Simulation summary

formula & space group & system & functional & remark & volume [Å3/atom] & measured \\
\hline
(ScₓIn₁₋ₓ)₂Ge₂O₇ (x = 0.75) & C2/m & randomly mixed alloy & r²SCAN & - & 12.6 & - \\
Ta5Si2.25Ge0.75 & I4/mcm & random alloy & r²SCAN & - & 16.0 & - \\
thallium yttrium sulfide (Tl₃YS₃) & P2₁/m & - & r2SCAN+rVV10 & - & 28.4 & - \\
AgIn(Te₁₋ₓSₓ)₂ (x = 0.625) & I4̄2d & randomly mixed alloy & r2SCAN+rVV10 & - & 27.3 & - \\
HfₓZr₁₋ₓN (x = 0.233) & Fm3̄m & randomly mixed alloy & r²SCAN & - & 11.9 & - \\
BeTe₁₋ₓSeₓ (x = 0.369) & F4̄3m & randomly mixed alloy & r²SCAN & - & 20.6 & - \\
SrZrₓSn₁₋ₓO₃ (x = 0.25) & I4/mcm & randomly mixed alloy & r²SCAN & The cell didn't keep the structure that is given, since the atoms of one kind of site moved 0.32 Å together, so its values are those of a distorted form & 13.4 & - \\
(BaₓSr₁₋ₓ)₂Nb₅O₉ (x = 0.25) & P4/mmm & randomly mixed alloy & r²SCAN & - & 13.1 & - \\
LaₓBi₁₋ₓVO₄ (x = 0.375) & I4₁/amd & randomly mixed alloy & r²SCAN & - & 14.7 & - \\
niobium vanadium phosphide (NbVP) & Pnma & - & r²SCAN & - & 13.9 & - \\
ordered IrSBr₀.₅Cl₀.₅ & Pmm2 & - & r2SCAN+rVV10 & - & 20.9 & - \\
EuCl₂·2H₂O & C2/c & - & r2SCAN+rVV10 & - & 12.9 & - \\
BaNi2V2O8 & R-3 & - & r2SCAN+U & - & 12.7 & volume = 12.58 Å³/atom (diffraction) \\
Co₁₋ₓPtₓ (x = 0.508) & Fm3̄m & randomly mixed alloy & r²SCAN & - & 13.4 & - \\
GaHgSbTe & R3m & - & r2SCAN+rVV10 & - & 31.3 & - \\
CsKPb2As2 & P3m1 & - & r2SCAN+rVV10 & - & 34.8 & - \\
CdHgAsBr & Pmma & - & r2SCAN+rVV10 & - & 30.4 & - \\
copper osmium bromide (Cu₂OsBr₆) & R3̄ & - & r2SCAN+rVV10 & - & 24.5 & - \\
ordered Hf₁.₅Zr₀.₅Ga & Fmm2 & - & r²SCAN & - & 19.8 & - \\
W0.641Hf0.359S2 & R3m & random alloy & r2SCAN+rVV10 & The semilocal gap was 0.06 eV narrower at other k-points than at the end members' valleys, so the gap is too wide by about that & 19.3 & - \\
Ni₁₋ₓCoₓ (x = 0.746) & Fm3̄m & randomly mixed alloy & r²SCAN & - & 10.7 & - \\
(ZnₓMg₁₋ₓ)₂PN₃ (x = 0.9) & Cmc2₁ & randomly mixed alloy & r²SCAN & - & 10.5 & - \\
barium vanadium oxide (Ba₃V₂O₇) & I4/mmm & - & r2SCAN+U & - & 14.0 & - \\
La3B2N4 & Immm & - & r²SCAN & - & 14.2 & - \\